Simulation summary

Experimentally, GeTe (Fm-3m) has a volume of 26.81 Å³/atom (diffraction). We ran r²SCAN on alpha-germanium monotelluride and found that its V/N is 28 Å³ per atom.